With r²SCAN+rVV10, we obtain for MgSeTe<sub>3</sub>Zn<sub>3</sub> in Pmm2 a cell volume per atom of 27.7 Å³ per atom.
With DFT-PBEsol, we obtain for Ag10InSn in C2/m a cell volume per atom of 17.5 Å³ per atom.
Calculations on Al4PAs2Sb in I-4 with DFT (r2SCAN) (remark: without LO-TO splitting) yield a highest phonon wavenumber at q = 0 (without LO–TO splitting) of 392 cm^-1.
Calculations on Au<sub>4</sub>V in C2/m with HISS yield a near-Fermi-level density of states (DOS, window half-width ≈ 0.4 eV) of 0.232 states/eV per atom and a maximum local spin moment of 2.648 μB. When Au4V (I4/m) is measured, the ordered moment is 1 μB (for V, pulsed-field magnetization).
With DFT (LDA), we obtain for Sn<sub>2</sub>Y<sub>3</sub>Zr in P-4m2 a near-Fermi-level density of states (DOS, window half-width ≈ 0.2 eV) of 0.874 states/eV per atom.
With hybrid DFT (HSE06), we obtain for AuGaZr in F-43m a Poisson's ratio (Hill) of 0.305, a longitudinal wave velocity of the polycrystalline aggregate of 4.614 km/s, a polycrystalline transverse sound velocity of 2.446 km/s and a Θ<sub>D</sub> (elastic) of 297.7 K.
With DFT (r2SCAN), we obtain for Mg2Ge2P3Sb in C2 a hole conductivity effective mass (directional harmonic mean) of 0.259 mₑ.
Calculations on Mo<sub>4</sub>TaW<sub>3</sub> in Pmmm with WC yield a near-Fermi-level density of states (DOS, window half-width ≈ 0.2 eV) of 0.534 states/eV per atom.
Calculations on AlNi<sub>2</sub>Zr in P6<sub>3</sub>/mmc with DFT-PBEsol yield a near-Fermi-level density of states (DOS, window half-width ≈ 0.2 eV) of 0.706 states/eV per atom, an arithmetic mean of the Voigt and Reuss shear moduli of 67.49 GPa, an E<sub>VRH</sub> of 177.9 GPa, a c<sub>11</sub> of 260.5 GPa, a c<sub>12</sub> of 122.5 GPa and a c<sub>13</sub> of 111.5 GPa.
Calculations on O<sub>8</sub>TiW<sub>2</sub> in C2/m with rVV10 yield an arithmetic mean of the Voigt and Reuss shear moduli of 33.10 GPa, an E<sub>VRH</sub> of 74.57 GPa and a Poisson's ratio (Hill) of 0.127.
Calculations on ε-Cu<sub>3</sub>Sn in Pmmn with PBEsol+D3(BJ) yield a near-Fermi-level density of states (DOS, window half-width ≈ 0.2 eV) of 0.267 states/eV per atom.
With DFT (r2SCAN), we obtain for CaMg<sub>6</sub>Y in P4/mmm a near-Fermi-level density of states (DOS, window half-width ≈ 0.2 eV) of 0.690 states/eV per atom.
With hybrid DFT (HSE06), we obtain for BeGe<sub>2</sub>MgP<sub>4</sub> in I-4 ((110) plane strained biaxially by -2%) a calculated direct gap E<sub>g</sub>,dir of 1.674 eV, an energy relative to the unstrained structure of 8.543 meV per atom and a direction-averaged in-plane stress σ<sub>ip</sub> (positive for tension) of -3.520 GPa.
With hybrid DFT (HSE06), we obtain for BeCd<sub>3</sub>Se<sub>4</sub> in R3m a calculated band gap E<sub>g</sub> of 1.79 eV.
With PET-MAD-S 1.6+D3(BJ) (machine-learned potential), we obtain for AgAlSe<sub>4</sub>Si in I-4 (remark: without LO-TO splitting) a highest phonon wavenumber at q = 0 (without LO–TO splitting) of 422 cm^-1.
With hybrid DFT (HSE06), we obtain for AsAuSb in P3m1 a minimum optical phonon frequency ω<sub>min</sub> at the Γ point (imaginary modes negative) of 92.11 cm^-1.